Simulation summary

| crystal | space group | case | method | result | experiment |
|---|---|---|---|---|---|
| AgCu3O2 | Cmce | +2% uniaxial strain along [100] | PBEsol0 | calculated energy gap 2.60 eV | - |
| PbZrO3 (lead zirconium oxide) | I4/mcm | - | PBEsol | volume per atom 14.0 A^3/atom | PbZrO3 (Pbam): volume 14.25 Å³/atom (300 K, diffraction) |
| InAlPAs | Pmm2 | -3% biaxial strain parallel to (001) | PET-OMat-S (machine-learned potential) | strain energy 13.96 meV atom⁻¹; mean in-plane stress σ∥ (positive = tensile) -3.087 GPa | - |
| cubic Li3Bi | Fm-3m | +1.2% biaxial strain parallel to (001) | PBE0@PBE | calculated minimum vertical band gap 2.280 eV | - |
| anatase TiO2 | I41/amd | +2% biaxial strain parallel to (001) | PBEsol | wavenumber of the lowest-lying optical phonon at the Brillouin zone centre (negative if imaginary) 97.52 1/cm; one-third of the trace of the high-frequency dielectric tensor 6.785; static refractive index n(0) averaged over directions 2.605; extraordinary minus ordinary refractive index -0.091 | unstrained TiO2 (anatase, I41/amd): electronic permittivity 6.25 (single crystal, from square of refractive index), refractive index 2.554 (at 589 nm), size of the birefringence 0.07 (single crystal, at 589 nm) |
| KLaTi2O6 (potassium lanthanum titanium oxide) | Amm2 | +2% biaxial strain parallel to (001) | HSE06 | calculated minimum vertical band gap 3.574 eV | - |
| AuAlSe2 (gold aluminum selenide) | P63/mmc | - | SevenNet-0 (machine-learned potential) | Voigt–Reuss–Hill shear modulus 17.96 GPa; Hill-averaged Young's modulus 48.88 GPa; stiffness matrix element C11 69.29 GPa; stiffness matrix element C12 24.82 GPa; stiffness matrix element C13 46.61 GPa; stiffness matrix element C33 254.9 GPa | - |
| WPtPd | Imm2 | -2.4% biaxial strain in the (001) plane | PBEsol | calculated energy gap 0.00 eV | - |